Sn3Te2Se in P-3m1 by r2SCAN => bulk modulus 47 GPa
K2Zn3SiAs4 in C222, temperature: 300, grain: 50, mass of: K, mass: 4.0 by Boltzmann equation in r2SCAN, with K's mass set to 4 => mean lattice thermal conductivity in grains of 50 nm at 300 K by the Boltzmann equation in r2SCAN, with one element's mass changed 1.50 W/(m K)
Sc3InN2 in P63/mmc by r2SCAN => formation energy -1.6 eV/atom
tetragonal lanthanum cobalt oxyphosphide in P4/nmm by HSE06 => calculated band gap 0.0 eV; vs measured: band gap 0 eV (metallic, no gap)
tetragonal MnTl2Cl4 in I4/mmm by r2SCAN+rVV10 => formation energy -1.4 eV/atom
tetragonal CdMgS2 in P-4m2 by DD-r2SCANH with spin-orbit coupling => excess of the least direct gap over the band gap by DD-r2SCANH 0.00 eV
alpha-lithium hexahydroaluminate, temperature: 300, mass of: H, mass: 16.0 by Boltzmann equation in r2SCAN, with H's mass set to 16 => share of the lattice thermal conductivity that is tunnelling between modes at 300 K by the Boltzmann equation in r2SCAN, with one element's mass changed 22.00 %, share of the heat-carrying phonons' scattering that is by four-phonon collisions at 300 K by the Boltzmann equation in r2SCAN, with one element's mass changed 10.0 %, free path beyond which half of the heat is carried at 300 K by the Boltzmann equation in r2SCAN, with one element's mass changed 21.2 nm, lattice thermal conductivity along a at 300 K by the Boltzmann equation in r2SCAN, with one element's mass changed 3.15 W/(m K), lattice thermal conductivity along b at 300 K by the Boltzmann equation in r2SCAN, with one element's mass changed 3.15 W/(m K), lattice thermal conductivity along c at 300 K by the Boltzmann equation in r2SCAN, with one element's mass changed 3.38 W/(m K)
rhombohedral HfNiBr6 in R3, temperature: 300 by Boltzmann equation in PET-OMat, on a structure that the potential relaxed and DFT didn't => mean width of the phonons, as a share of their frequency, at 300 K by the Boltzmann equation in a learned potential 5.09 %, share of the lattice thermal conductivity that is tunnelling between modes at 300 K by the Boltzmann equation in a learned potential 7.27 %, share of the heat-carrying phonons' scattering that is by four-phonon collisions at 300 K by the Boltzmann equation in a learned potential 11.3 %, free path beyond which half of the heat is carried at 300 K by the Boltzmann equation in a learned potential 30.7 nm
monoclinic indium disilicate in P21/c by r2SCAN => electronic permittivity 3.25, lowest optical vibration at Γ 72 cm⁻¹, highest vibration at Γ, with the longitudinal shift 1226 cm⁻¹
Mg2PtO4 in Imma by HSE06 => calculated band gap 2.9 eV
monoclinic WLuO4 in P2/c by Meep, on r2SCAN+U with the gap of HSE06 => wire-grid extinction ratio at 248 nm 14.3 dB, wire-grid transmittance at 248 nm 61 %
Sb16Te3 in R-3m by r2SCAN+rVV10 => formation energy 0.0 eV/atom
monoclinic yttrium oxyorthogermanate in C2/c by r2SCAN+rVV10 => bulk modulus 79 GPa
Y3IrO7 in Cmcm by r2SCAN => density 6.66 g/cm³, energy above competing phases -2 meV/atom, cohesive energy 6.52 eV/atom
hexagonal InLuO3 in P63cm by r2SCANh => calculated band gap 3.2 eV
Sr2MgGe3 in Pnma by Meep, on r2SCAN => wire-grid extinction ratio at 193 nm 11.5 dB, wire-grid transmittance at 193 nm 25 %
DyMgAl in P-62m by r2SCAN => depth of absorption at 30.4 nm by TDDFT 23.4 nm, depth of absorption at 58.4 nm by TDDFT 395.5 nm, reflectance at 30.4 nm by TDDFT 0.77 %, reflectance at 58.4 nm by TDDFT 0.30 %, depth of absorption at 30.4 nm over that at 58.4 nm 0.059
monoclinic double perovskite strontium yttrium niobate by r2SCAN+rVV10 => volume 14 Å³/atom; vs measured: volume 14.05 Å³/atom (293 K, diffraction)
orthorhombic ZnBaGeSe4 in Ama2 by r2SCAN => static dielectric constant 9
cubic Be2Au in Fd-3m, wavelength: 633, thickness: 10 by r2SCAN, from the optical spectrum => plasma energy of the free electrons 6.22 eV
L12 AlPt3, (221)-oriented surface by r2SCAN => surface energy 2.0 J/m2
orthorhombic Zn2BaO3 in Pna21 by r2SCAN => density 5.92 g/cm³, energy above competing phases 7 meV/atom, cohesive energy 4.30 eV/atom
orthorhombic Cd5Au4Cs2 in Fmmm, (111)-oriented surface by r2SCAN => surface energy 0.4 J/m2
orthorhombic Zn3PtSr2 in Fmmm by the Boltzmann equation for a metal (r2SCAN, scaled by Ziman's formula, with PBEsol's spin-orbit correction) => phonon-limited resistivity at 77 K by Ziman's formula in r2SCAN, with any correction for spin-orbit coupling 4.81 μΩ cm
Sc2IrO6 in P42/mnm, gap: own, wavelength: 365, period: 100, width: 30, height: 150 by r2SCAN, with independent particles => film's refractive index n at 365 nm 1.55, film's extinction coefficient k at 365 nm 0.61
monoclinic YSb3Se6 in P21/m by r2SCAN+rVV10 => volume 28 Å³/atom
ScAlO3 perovskite in Pnma by HSE06 => calculated least direct gap 6.77 eV
monoclinic Cu2SiSe3 in Cc by an independent-particle absorption spectrum (r2SCAN, shifted to HSE06's gap) => long-wave birefringence by independent particles 0.134, spread of the onset of absorption between polarisations 0.17 eV, long-wave refractive index by independent particles 2.99, electronic permittivity by independent particles 8.94, calculated height of the onset of absorption above the band gap 0.08 eV
orthorhombic Lu2Ba3O6 in Cmce by r2SCAN => formation energy -3.3 eV/atom
triclinic Ba3Sb2O6 in P-1 by self-consistent phonons (a learned potential corrected by r2SCAN, on DFT's structure as the potential relaxed it when warm) => temperature from which it is stable by SCPH in a potential corrected to r2SCAN 0.0 K, anharmonicity σ, without zero-point motion, at 300 K by SCPH in a potential corrected to r2SCAN 0.29, static frequency of the softest mode that doubles the cell at 300 K by SCPH in a potential corrected to r2SCAN 21 cm⁻¹, static frequency of the lowest optical mode at Γ at 300 K by SCPH in a potential corrected to r2SCAN 36 cm⁻¹, static frequency of the lowest optical mode at Γ, if it's polar, at 300 K by SCPH in a potential corrected to r2SCAN 36 cm⁻¹, lowest static frequency in the superlattice at 300 K by SCPH in a potential corrected to r2SCAN 21 cm⁻¹
monoclinic Ga3NiZr2 in Cm by phonons alone in r2SCAN, at 300 K => mean free path of electrons at 300 K in r2SCAN 4.8 nm
monoclinic HgBa2O2Cl2 in C2/m by HSEsol => net magnetic moment 0.0 μB/atom